DFT results

tetragonal KGdRu3Si2As (space group P4/nmm, #129) | DFT (r2SCAN) | volume per atom 21.8 Å³ per atom
trigonal Ni2AlSi2 (space group P-3m1, #164) | DFT (r2SCAN) | volume per atom 12.5 Å³ per atom
monoclinic Hg(HF)F2·H2O (space group C2/m, #12) | r2SCAN+rVV10 | volume per atom 10.6 Å³ per atom
monoclinic CaY2Be2P4ON10 (space group Pc, #7) | DFT (r2SCAN) | volume per atom 10.8 Å³ per atom
trigonal Al3BC (space group P3m1, #156) | DFT (r2SCAN) | volume per atom 12.3 Å³ per atom
triclinic Ba2Sr2Ni8V8O31F (space group P1, #1) | r2SCAN+U | volume per atom 12.1 Å³ per atom
tetragonal SeO2 (space group P4_2/mbc, #135) | r2SCAN+rVV10 | volume per atom 14.5 Å³ per atom [experiment: volume 14.75 Å³/atom (286 K, diffraction)]
tetragonal PbMgTeO6 (space group P4_2nm, #102) | r2SCAN+rVV10 | volume per atom 11.9 Å³ per atom
monoclinic Ag7Bi8As9 (space group P2_1/m, #11) | r2SCAN+rVV10 | volume per atom 24.4 Å³ per atom
ThO2 (space group P42/mnm) | r2SCAN+rVV10 | volume per atom 17.1 Å³ per atom [experiment: ThO2 (Fm-3m): volume 14.57 Å³/atom (diffraction)]
NiPdSi2 (space group P21/m) | DFT (r2SCAN) | volume per atom 13.4 Å³ per atom
hexagonal Ta2GeC (space group P6_3/mmc, #194) | DFT (r2SCAN) | volume per atom 14.1 Å³ per atom